Formula & Space group & System & lab value & Method & Remark & Result \\
\hline
trigonal Te & P3221 & - & volume 33.99 Å³/atom (diffraction) & GGA-PBEsol & - & atomic volume 32.0 A^3/atom \\
CrB & Cmcm & (001) surface, 8.7 Å film & bulk CrB (orthorhombic, Bf type, Cmcm): band gap 0 eV (metallic, no gap) & GGA-PBEsol & - & calculated E$_{g}$ 0.00 eV \\
MgMnS$_{2}$(010) slab & Cm, monoclinic & 5.5 Å slab & - & GGA-PBE & not the ground state & mean nearest-neighbor separation 2.399 Å; slab thickness between the outermost nuclei 4.103 Å; minimum atomic pair distance r$_{min}$ 2.324 Å \\
KNaTe(001) slab & Pnma, orthorhombic & 9.4 Å slab & - & GGA-PBEsol & - & calculated E$_{g}$ 1.81 eV \\
PtF$_{4}$(110) slab & Fdd2, orthorhombic & 10.1 Å slab & - & GGA-PBE & - & calculated E$_{g}$ 0.00 eV \\
Sr & Im-3m & (001) surface, 16.3 Å film & - & LDA & doubtful: it includes the strain energy of another functional's geometry & E$_{surf}$ 0.43 J/m² \\
TaNbO$_{5}$(010) slab & Cm, monoclinic & 7.7 Å slab & - & GGA-PBE & - & mean nearest-neighbor separation 1.868 Å; slab thickness between the outermost nuclei 6.318 Å; minimum atomic pair distance r$_{min}$ 1.825 Å \\
HfTi$_{2}$N$_{3}$ & Immm, orthorhombic & neutral Hf on the Ti site (Hf$_\text{Ti}$), 30-atom supercell, referenced to the pure elements & - & PET-MAD-S 1.6 (machine-learned potential) & - & E$_{f}$ 0.15 eV \\
K2NiF4-type Ba$_{2}$PbO$_{4}$(001) slab & - & 13.4 Å slab & Ba2PbO4 (I4/mmm): optical gap 1.45 eV (from a Tauc plot, at an unstated temperature, by diffuse reflectance, on a powder) & HSE06@PBE & - & calculated E$_{g}$ 2.33 eV \\
Ag$_{7}$Cu$_{6}$Al & Pm, monoclinic & neutral Ag monovacancy (V$_\text{Ag}$) (next to 8 Ag, 2 Al and 2 Cu), 28-atom simulation cell & - & GGA-PBEsol & - & D(E) averaged from about 0.4 eV below to about 0.4 eV above E$_{F}$ 0.302 states/eV per atom \\
Al$_{2}$NP & R3m, rhombohedral & - & - & r²SCAN & doubtful: it includes the strain energy of another functional's geometry & ΔE$_{f}$ -0.83 eV/atom \\
Ti$_{5}$Nb & P6/mmm, hexagonal & neutral Ti on the Nb site (Ti$_\text{Nb}$), 36-atom simulation cell & - & GGA-PBE & - & D(E) averaged from about 0.4 eV below to about 0.4 eV above E$_{F}$ 1.334 states/eV per atom \\
Cu3Au-type PdCu$_{3}$ & - & - & - & WC & - & D(E) averaged from about 0.4 eV below to about 0.4 eV above E$_{F}$ 0.376 states/eV per atom \\
ordered Al$_{0.5}$In$_{0.5}$P$_{0.5}$As$_{0.5}$ & Cm, monoclinic & - & - & PBE0@PBE & - & calculated E$_{g}$ 2.37 eV \\
ordered Sc$_{0.25}$In$_{0.75}$N & P$\bar{4}$3m, cubic & O dopant on a N site (O$_\text{N}$), 1 out of 16 & - & SevenNet-0 (machine-learned potential) & - & substitution energy E$_{sub}$ -3.00 eV \\
Hf2TiGeO8 & P2 & - & - & PW91 & doubtful: it includes the strain energy of another functional's geometry & ΔH$_{mix}$ relative to HfTiO$_{4}$ (P2/c) and HfGeO$_{4}$ (P2/c) -4.298 meV/atom \\
MgCd$_{2}$SeTe$_{2}$ & P3m1, trigonal & neutral Te monovacancy (V$_\text{Te}$) (next to 4 Cd), 24-atom supercell, referenced to the pure elements & - & PET-OMat-S+D3(BJ) (machine-learned potential) & - & E$_{f}$ 2.38 eV \\
rutile VO$_{2}$(001) slab & P4$_{2}$/mnm, tetragonal & 5.4 Å slab & - & LDA & - & mean nearest-neighbor separation 1.779 Å; slab thickness between the outermost nuclei 4.269 Å; minimum atomic pair distance r$_{min}$ 1.742 Å \\
Co$_{3}$Pd & Pmm2, orthorhombic & In dopant on a Pd site (In$_\text{Pd}$), 1 out of 8 & - & LDA & - & D(E) averaged from about 0.4 eV below to about 0.4 eV above E$_{F}$ 0.976 states/eV per atom; spin polarization near the Fermi level -55.85 %; total magnetization of the cell 40.89 μB; largest atomic spin magnetic moment 1.718 μB \\
WSeTe & R3m, rhombohedral & sheet, layer count 1 & - & PET-MAD-S 1.6 (machine-learned potential) & doubtful: it includes the strain energy of another functional's geometry & ΔE$_{f}$ -0.30 eV/atom \\
PdNiGeSi & Pmn21 & (100) surface, 5.1 Å film & - & AM05 & - & D(E) averaged from about 0.2 eV below to about 0.2 eV above E$_{F}$ 0.405 states/eV per atom \\
ordered Cd$_{0.75}$Zn$_{0.25}$Te$_{0.5}$Se$_{0.5}$ & Cmm2, orthorhombic & neutral Zn monovacancy (V$_\text{Zn}$), 32-atom supercell, referenced to the pure elements & - & MACE-MPA-0+D3(BJ) (machine-learned potential) & - & E$_{f}$ 1.53 eV \\
Na$_{3}$AlGeSe & Cc, monoclinic & neutral Se interstitial (Se$_\text{i}$), 24-atom supercell, referenced to the pure elements & - & LDA & doubtful: it includes the strain energy of another functional's geometry & E$_{f}$ -1.43 eV \\
calcite-type GaBO$_{3}$ & R$\bar{3}$c, rhombohedral & Ge dopant on a Ga site (Ge$_\text{Ga}$), 1 out of 8 & - & HSE & - & calculated widest band gap in the vicinity of the Fermi level 3.425 eV; calculated gap between the highest occupied and lowest unoccupied levels 1.336 eV; total magnetization of the cell 1 μB; largest atomic spin magnetic moment 0.268 μB \\
ordered In$_{0.5}$Ga$_{0.5}$S$_{0.5}$Te$_{0.5}$ & - & sheet & - & LAK & doubtful & conduction band minimum below the vacuum level 3.09 eV \\
Fe$_{2}$Se$_{3}$O$_{9}$ & P6$_{3}$/m, hexagonal & - & - & GGA-PBEsol & not the ground state & largest atomic spin magnetic moment 3.696 μB \\
Sr2AgO4 & I4/mmm & - & - & vdW-DF & - & ΔE$_{f}$ -1.83 eV/atom \\
Si2CGe & P3m1 & neutral O interstitial, 32-atom cell & - & GGA-PBE & - & D(E) averaged from about 0.4 eV below to about 0.4 eV above E$_{F}$ 0.135 states/eV per atom \\
tetragonal ZrO$_{2}$ & - & Sb dopant on a Zr site (Sb$_\text{Zr}$), 1 out of 8 & - & PET-OMat-S+D3(BJ) (machine-learned potential) & - & substitution energy E$_{sub}$ 7.23 eV \\
Rb2Cu2Ti2PN3 & Fmm2 & - & - & rev-vdW-DF2+U & doubtful: it includes the strain energy of another functional's geometry & ΔH$_{mix}$ relative to RbCuTiN$_{2}$ (P$\bar{4}$m2) and RbCuTiP$_{2}$ (P$\bar{4}$m2) -10.21 meV/atom \\
alpha-cristobalite-like CO2 & P41212 & - & - & HSE06@PBE & - & calculated widest band gap in the vicinity of the Fermi level 9.067 eV; calculated gap between the highest occupied and lowest unoccupied levels 9.067 eV \\
ordered Sn$_{0.5}$GeSi$_{3.5}$C & Cm, monoclinic & - & - & r²SCAN & - & mean nearest-neighbour (NN) separation for germanium 2.181 Å; mean nearest-neighbour (NN) separation for tin 2.204 Å \\